Calculated properties

| crystal | symmetry | case | measured | theory | remark | theoretical band gap [eV] |
|---|---|---|---|---|---|---|
| Zr3VC3N | R3m | - | - | PBEsol+DMFT | - | 0.00 |
| TiAl3-type VPt3 | - | -3% uniaxial strain along [001] | - | TM | - | 0.00 |
| Ga2Al2NP3 | P3m1 | - | - | B3PW91 | - | 1.32 |
| ordered CaHf0.5Ti0.5O3 | I4/m | +2.4% uniaxial strain along [100] | - | QSGW | - | 5.79 |
| BiIn2YTe6 | Cm | - | - | vdW-DF3-opt1 | - | 0.26 |
| PtO2 | Pa-3 | +1.2% biaxial strain in the (111) plane | PtO2 (P-3m1): band gap = 1.3 eV (film, optical) | r²SCAN | - | 0.00 |
| Ca2CO4 | Pnma | - | - | sX-LDA | - | 5.10 |
| InBN2 | P3m1 | - | - | PBEsol | - | 0.80 |
| Sn2Te3 | R-3m | +2.4% biaxial strain in the (0001) plane | - | LDA | - | 0.00 |
| C6H5ClN2O2 | Pc | - | - | rev-vdW-DF2 | - | 1.41 |
| ordered GeSb2Se0.5Te3.5 | Pm | +3.38% shear strain between [010] and [001] | - | HSE06 | - | 0.38 |
| SnReS2Se2 | Pm | at 4 GPa | - | SCAN+rVV10 | - | 0.00 |
| ordered SnS0.75Se0.25 | Amm2 | at 6 GPa | SnS0.75Se0.25 (alloy, orthorhombic, Pnma): smallest direct gap = 1.2 eV (film, UV-Vis transmission) | HSE06 | - | 0.00 |
| Co2Ru2Ni3 | R3m | - | - | PBEsol | - | 0.00 |
| Hf4FeGa | P4/mcc | - | - | LDA | - | 0.00 |
| Y3TiCo8 | R3m | - | - | PBEsol+DMFT | - | 0.00 |
| Nb6Cr5Ni | Immm | -1.2% uniaxial strain along [001] | - | HSE06 | - | 0.00 |
| beta-indium monoselenide | P63/mmc | +2% uniaxial strain along [0001] | InSe (P63/mmc): band gap = 1.34 eV (as the energy of the lowest free exciton, at 17 K, by optical absorption, on a single crystal) | evGW@r2SCAN | - | 1.72 |
| Pd3Pt | P63/mmc | - | - | LDA | - | 0.00 |
| Cu2V2Se3S3 | Pm | +1.5% uniaxial strain along [001], other dimensions held | - | rev-vdW-DF2 | - | 0.00 |
| Ba4CuAuAs2 | P4/mmm | - | - | HSE06 | - | 0.65 |
| MnNb2S4Se2 | P3m1 | spins alternating (10-10) planes | - | rVV10 | - | 0.00 |
| Au8In2SnPbSb4 | Cmmm | - | - | HSEsol | - | 0.00 |
| MoPt3S8 | C2/m | - | - | HSE06 | not the ground state | 0.00 |
| CIN | Pmmn | at 1.5 GPa | - | rVV10 | - | 3.32 |
| SrSnO3 (strontium stannate) | Imma | at 2.5 GPa | SrSnO3 (perovskite, Pnma) at ambient pressure: optical gap = 4.06 eV | HSE06 | - | 3.68 |
| Li2MnCl4 | I-42m | +1.6% biaxial strain in the (001) plane | - | HSE06 | - | 5.68 |
| Pb2OF2 | P42/nmc | - | - | PBE0@PBE | - | 4.51 |
| Rb2AgHoF6 | P4/mcc | - | - | r²SCAN | - | 1.17 |
| SiSe3 | P21/m | - | - | MS2 | - | 0.19 |
| FeCo4Ga | C2/m | - | - | PBEsol+DMFT | - | 0.00 |
| In3GaTe4 | Pmmm | -2.4% uniaxial strain along [010], other dimensions held | - | PBEsol | - | 0.00 |